compound, space group, case, method, remark, result, measured
Pt3 S1 Se5, P31m, uniaxially strained by +0.5% along [11-20], rev-vdW-DF2, -, strain energy Es 0.204 meV/atom; uniaxial normal stress (compression negative) 0.563 GPa, -
titanium orthosilicate, Pmmm, -, LDA, doubtful, average electron effective mass 1.06 m₀, -
HfNb2WC3, R3m, -, r2SCAN, -, E_form -0.7 eV atom⁻¹, -
C8H16N2O8S2, P-1, at 2 gigapascals, rVV10, -, average volume per atom 8 Å3/atom, "C8H16N2O8S2 (P-1) at ambient pressure: volume = 9.32 Å³/atom (295 K, diffraction)"
Cs1 Nb1 O4 Rb2, I-42m, -, GW (G₀W₀@HSE06), -, calculated energy band gap 5.7 eV, -
Cu4 Mo1 Ni3, P-4m2, -, PET-OMat-S (machine-learned potential), -, elastic constant C44 88.54 GPa; ν (Hill average) 0.364; longitudinal wave speed cL in a polycrystal 5.180 km/s; polycrystalline shear wave velocity 2.397 km/s; θD from elastic constants 351.9 K, -
AgCo8, I4/mmm, -, PBEsol, doubtful, MAE (positive for easy axis) 0.058 meV/atom; magneto-crystalline anisotropy energy (MAE) per volume (positive values favour an easy axis) 0.842 MJ/m³, -
Sb3 Sc1 Se4 Te2, Cm, uniaxially strained by -3% along [010], r2SCAN+D3(BJ), -, average volume per atom 29 Å3/atom, -
Ga4 Mn5 Zn1, P4/mmm, -, SevenNet-0 (machine-learned potential), -, softest optical mode frequency at q = 0 (negative if unstable) 51.89 cm⁻¹, -
La1 N1 O2 Zr1, Pmma, -, mBJ, -, direction-averaged hole mass mh (harmonic mean) 0.829 m₀, -
Co1 Pd3 Ti8, P4/mmm, (110) in-plane biaxial strain of +2%, PBEsol, -, average DOS within approximately ±0.4 eV of the Fermi level 0.847 states/eV per atom; spin polarisation in the vicinity of the Fermi level -0.54 %; strain energy Es 7.471 meV/atom; average in-plane stress (σxx + σyy)/2 (tensile > 0) 4.184 GPa, -
Co3 Pd1, P-6m2, ferromagnetically ordered, PBEsol+SOC, -, calculated energy band gap 0.0 eV, -
Hf3CN2, C2/m, C2/m order with 50% unlike pairs, PET-OMat-S (machine-learned potential), -, bulk elastic modulus 248 GPa, -
Re1 S8 W1 Zr2, P3m1, -, rVV10, -, E_form -1.0 eV atom⁻¹, -
Ni1 Ti1, P31m, uniaxially strained by +2% along [0001], PBEsol, -, average volume per atom 13 Å3/atom, unstrained Ni1 Ti1 (P21/m): volume = 13.70 Å³/atom (diffraction)
Hf2 Mo3 Nb1, R-3m, -, r2SCAN+SOC, doubtful: it includes the strain energy of another functional's geometry, E_form -0.1 eV atom⁻¹, -